Compound, Space group, System, Theory, Remark, Result, observed
Sc2AsSe, P63/mmc, -, r2SCAN meta-GGA, -, surface energy of the lowest termination of the easiest face 0.90 J/m²; work function of the lowest termination of the easiest face 3.66 eV, -
Bi2Pt2Sr, P21/m, -, r2SCAN meta-GGA, -, volume 25.6 Å³ per atom, -
Al4CoCe(012) surface, Pmma, -, r2SCAN meta-GGA, -, work function 4.03 eV, -
rutile TiO2, P42/mnm, -, "r2SCAN, harmonic", -, "lowest optical phonon at Γ (negative if imaginary) by r2SCAN 75 cm⁻¹; highest phonon at Γ without the LO shift by r2SCAN 811 cm⁻¹; lowest phonon among the waves that double the cell (negative if imaginary) by r2SCAN 48 cm⁻¹; most imaginary phonon (negative, or 0 if there is none) by r2SCAN -22 cm⁻¹; top of the phonon spectrum by r2SCAN 820 cm⁻¹", "highest zone-centre phonon 828 cm⁻¹ (300 K, polarised Raman)"
Sn8SiS8C7N8F8, Cm, -, HSE06+D3, -, net moment 0.00 μB per atom, -
GaHgSbTe, Pmn21, -, HSE06 hybrid DFT, -, calculated least direct gap 0.28 eV; calculated band gap with spin-orbit coupling 0.07 eV, -
ZrCa4N4, P-1, -, HSE06 hybrid DFT, -, energy of the cheapest swap of two unlike atoms 1.51 eV, -
Ca3GeBr2, Immm, -, HSE06 hybrid DFT, -, net moment 0.00 μB per atom, -
LaGeSbO6(11-22) surface, P312, -, r2SCAN+rVV10, -, surface energy 1.33 J/m², -
ZrCaN2, R-3m, -, r2SCAN+rVV10, -, density 5.02 g/cm³; energy above competing phases -161 meV/atom; cohesive energy 6.28 eV/atom, -
SnHgCuAgSe4, I-4, -, r2SCANh, -, calculated least direct gap 0.23 eV; density 6.39 g/cm³; energy above competing phases 1 meV/atom, -
Al2CoZr6(21-30) surface, P-62m, -, r2SCAN meta-GGA, -, surface energy 1.84 J/m², -
MnZrGe, P-62m, -, r2SCAN meta-GGA, -, mean energy of a set of vacancies 2.21 eV, -
D03 Ta3W, Fm-3m, dilute V solute, r2SCAN meta-GGA, -, heat of solution of V -0.08 eV; heat of solution of V at saturation 0.19 eV; change of volume by one atom of V -3.0 Å³, -
HfAs2(210) surface, Pnma, -, r2SCAN meta-GGA, "on (210), with the saddle 0.56 eV below the gas", barrier to splitting gaseous H2O in r2SCAN 0.00 eV, -
Cs7BaPd4I24, Fmm2, -, HSEsol, -, calculated band gap 0.00 eV, -
TiNiTeO6, P-31c, neutral oxygen vacancy, r2SCAN+U, -, change of the net moment by a vacancy 0.00 μB, -
C11b PdZr2, -, -, DFT (PBEsol), -, net moment 0.00 μB per atom, -
Pb4AuCs3, Pmmn, -, r2SCAN meta-GGA, -, energy of formation -0.40 eV per atom, -
GaTi3H, Pm-3m, -, r2SCAN meta-GGA, -, shear modulus 67 GPa; Young's modulus 172 GPa, -
ZnLa2BaO5(112) surface, I4/mcm, -, "band alignment (HSE06, as a correction to r2SCAN)", about 1.0 eV less on a face of like energy, barrier for holes from GaN by HSE06 -0.89 eV; limiting barrier from GaN by HSE06 at the most stable face -0.89 eV, -
CsKCl2O8, P21/m, -, an optimally tuned hybrid with spin-orbit coupling, -, calculated band gap 10.79 eV, -
GaY3O, Cmcm, -, r2SCAN meta-GGA, -, volume 21.1 Å³ per atom, -
Al3AgAs2Te2, Pm, -, r2SCAN+rVV10, -, energy of formation -0.43 eV per atom, -
Cu7Pd6(0001) surface, P63/mmc, -, the study of adsorption in HSE06+D4 (starting from r2SCAN's structures), on one of two sides that nearly tie, adsorption energy of H by HSE06+D4 -0.49 eV; adsorption energy of H less that of CO by HSE06+D4 1.20 eV, -
KTh2V3O12, C2/c, -, r2SCAN+U, -, net moment 0.00 μB per atom, -
Sr2GeTe2S2, P21/m, -, r2SCAN+rVV10, -, shear modulus 20 GPa; Young's modulus 51 GPa, -
RbCdN3O6, R3, -, r2SCAN+rVV10, -, calculated band gap 2.66 eV, -
fresnoite (TiBa2Si2O8), -, -, r2SCAN meta-GGA, without LO-TO splitting, top optical phonon 1036 cm⁻¹, -
Cu8In4Al4AsTe15, P1, -, HSEsol, -, calculated band gap 0.00 eV, -
Ba24Bi15PaO64, R3m, -, r2SCAN meta-GGA, -, net moment 0.00 μB per atom, -
HgCdO2, C2/m, (11-1) surface, r2SCAN+rVV10, -, semilocal electron affinity 4.34 eV; semilocal ionisation energy 5.38 eV, -